When MoB2 (P6/mmm) at ambient pressure is measured, the volume is 8.14 Å³/atom (diffraction). hexagonal molybdenum diboride (space group No. 194) (under 4 GPa) was studied in PBEsol, where its volume equals 9 Å³/atom. In experiments on Pr3InN (Pm-3m), the volume is 25.14 Å³/atom (diffraction). cubic Pr3InN (space group No. 221) was studied in CHGNet 0.3.0 (machine-learned potential), where its volume equals 27 Å³/atom. trigonal Ru3Co6Cu5 (space group No. 156) (+1% [0001] uniaxial strain) was studied in PBEsol, where its density of states within about 0.4 eV of the Fermi level equals 0.988 states/eV per atom, its spin polarisation near the Fermi level equals -21.49 %, its largest spin moment on one atom equals 1.601 μB, its energy relative to the unstrained cell equals 1.021 meV/atom and its uniaxial stress, positive in tension equals 2.984 GPa. orthorhombic AuAlBr4 (space group No. 65) was studied in LDA (remark: doubtful: it includes the strain energy of another functional's geometry), where its formation energy equals -0.9 eV/atom. As measured, Si (Fd-3m) at ambient pressure has a volume of 20.02 Å³/atom (298 K, diffraction). Within MACE-MPA-0 (machine-learned potential), diamond-cubic elemental silicon (under 1.5 GPa) is found to have a volume of 20 Å³/atom. orthorhombic ordered Zr0.5Ti0.5Si2 (space group No. 38) was studied in PBEsol, where its lattice constant a equals 3.607 Å, its lattice constant b equals 3.593 Å, its lattice constant c equals 14.00 Å, its density equals 4.601 g/cm³, its mean distance to the nearest neighbour equals 2.527 Å and its shortest distance from Si to its first shell of neighbours equals 2.401 Å. monoclinic CuZr (space group No. 8) (+1% biaxial strain in (001), no Poisson relaxation) was studied in EAM (force field) (remark: doubtful: it relaxed to a cell whose proportions differ from the given one's by over 8%), where its energy relative to the unstrained cell equals 3.467 meV/atom and its mean in-plane stress, positive in tension equals 3.041 GPa. orthorhombic ordered SrHf0.5Ti0.5O3 (space group No. 25) (+1.5% [100] uniaxial strain) was studied in revPBE (remark: doubtful), where its hole mass (harmonic mean over directions) equals 1.354 m_e.